Computed values

compound; symmetry; method; volume [Å^3/atom]; experiment
CaBe2Ge2; P4/nmm; SevenNet-0 (machine-learned potential); 16; volume = 16.03 Å³/atom (diffraction)